Formula & Symmetry & Case & observed & Functional & Remark & Result \\
\hline
BaAg2O2 & I41/amd & - & - & DFT (r2SCAN) & - & lattice parameter along the a axis 5.856 angstrom; lattice constant c 10.81 angstrom; density 6.901 g/cm^3; mean nearest-neighbour distance 2.178 angstrom; mean separation ⟨d⟩ between silver and its 2 closest neighbors 2.077 angstrom \\
Chevrel-phase Mo₃Te₄ & - & Br substitutional on Te (3-fold site), 1 of 16 replaced & undoped Mo3Te4 (hR15, R-3): band gap = 0 eV (a metal, no gap) & WC & - & theoretical maximum bandgap in the neighbourhood of the Fermi energy 0.755 eV; theoretical HOMO-LUMO energy gap ΔE_HL 0.000 eV \\
Fe₅Ni₆Cu & Cmmm, no. 65 & Pt substitutional on Ni (next to 2 Cu, 6 Fe and 4 Ni), 1 of 18 replaced & - & DFT (PBEsol) & - & near-Fermi-level density of states (DOS, window half-width ≈ 0.4 eV) 0.842 states/eV per atom; spin polarization P close to the Fermi level -39.66 %; net spin magnetic moment per cell 49.84 Bohr magnetons; maximum site-projected spin moment 2.652 Bohr magnetons \\
Ni4Zn & - & (110) film, about 12 Å thick ({210} on the underlying cubic axes), with Cu for the outermost Ni & - & DFT (r2SCAN) & doubtful & work function φ 4.4 eV \\
Zr₃CoNi₂Al₃ & P6̄2m, no. 189 & - & - & SevenNet-0 (machine-learned potential) & - & formation enthalpy -0.6 eV atom⁻¹ \\
Heusler MnCo₂Si & Fm3̄m, no. 225 & In substitutional on Mn, 1 of 8 replaced & - & PET-OMat-S (machine-learned potential) & - & substitution energy 2.0 eV \\
HfCo₂BGe & I4mm, no. 107 & - & - & HISS & - & theoretical band gap E_g 0.0 eV \\
Ba₂WO₅ & Pnma, no. 62 & Se substitutional on O (site 3 of 4), 1 of 20 replaced & - & SOGGA & doubtful: it includes the strain energy of another functional's geometry & substitution energy 4.0 eV \\
Sc₄InGeC₂ & P6̄m2, no. 187 & neutral missing Ge atom, vs. pure elements, 32 atoms/cell & - & DFT (r2SCAN) & doubtful & E_form 1.3 eV \\
Ba₂ZnO₃ & C2/c, no. 15 & B substitutional on Zn, 1 of 4 replaced & - & DFT (PBEsol) & doubtful & net spin magnetic moment per cell 0.304 Bohr magnetons; maximum site-projected spin moment 0.020 Bohr magnetons \\
Cd₅SSe₂Te₂ & Cm, no. 8 & (010) surface, 6.6 Å thin film & - & PBEsol+D3 & - & IP 5.5 eV \\
Sc2Zr3TiNb2C8 & C2/m & - & - & hybrid DFT (HSE06) & - & theoretical band gap E_g 0.0 eV \\
Fe2GaAl & Fm-3m & neutral Ga vacancy, 32-atom cell, from the pure elements & - & DFT (PBEsol) & - & E_form 2.5 eV \\
Ti2Ge & I4/mcm & (101) surface, 11.7 Å film & - & DFT (PBEsol) & - & surface energy γ 2.1 J/m^2 \\
Mg5In4Al & P4/mmm & (110) surface, 8.9 Å film & - & optB88-vdW & - & work function φ 4.1 eV \\
CeTiGe & P4/nmm, no. 129 & (100) surface, 4.0 Å thin film & bulk CeTiGe (P4/nmm): band gap = 0 eV (a metal, no gap) & DFT (PBEsol) & - & theoretical band gap E_g 0.0 eV \\
UGa₃ & Pm3̄m, no. 221 & Cd substitutional on Ga, 1 of 24 replaced & - & hybrid DFT (HSE06) & - & near-Fermi-level density of states (DOS, window half-width ≈ 0.4 eV) 0.327 states/eV per atom; net spin magnetic moment per cell 0.000 Bohr magnetons \\
In₂AlSb₃ & Cmc2₁, no. 36 & (100) surface, 8.9 Å thin film & - & DFT (PBEsol) & - & work function φ 4.5 eV \\
ZrPt₈ & I4/mmm, no. 139 & (110) surface, 11.9 Å thin film & - & vdW-DF3-opt1 & - & near-Fermi-level density of states (DOS, window half-width ≈ 0.2 eV) 1.028 states/eV per atom \\
La₃NiAlS₇ & P6₃, no. 173 & Bi substitutional on Ni, 1 of 4 replaced & - & r2SCAN+rVV10 & not the ground state & net spin magnetic moment per cell 5 Bohr magnetons; maximum site-projected spin moment 1.411 Bohr magnetons \\
YPtCuGa₂ & P4/nmm, no. 129 & Au substitutional on Pt, 1 of 6 replaced & - & DFT (r2SCAN) & - & substitution energy 0.9 eV \\
L12 FePd3 & Pm-3m & Ir substituting for Fe, 1 in 8 & - & PBEsol+DMFT & - & largest lasting magnetic moment of any d shell in the paramagnetic regime 3.031 Bohr magnetons; maximum short-time (τ = 0) d-shell moment 3.127 Bohr magnetons \\
strontium gallate & I4̄2d, no. 122 & neutral missing O atom, vs. pure elements, 28 atoms/cell & - & DFT (r2SCAN) & - & E_form 4.7 eV \\
CuI2O6 & P21/m & neutral Cu vacancy, 36-atom cell, from the pure elements & - & r2SCAN+D3(BJ) & - & E_form 3.8 eV \\